CdCrF6 (R-3) by r²SCAN -> volume per atom 13 Å^3/atom; vs lab value: volume 13.42 Å³/atom (diffraction)
NdOI (P4/nmm, No. 129) by LDA+U -> net magnetization 0.3 μB per atom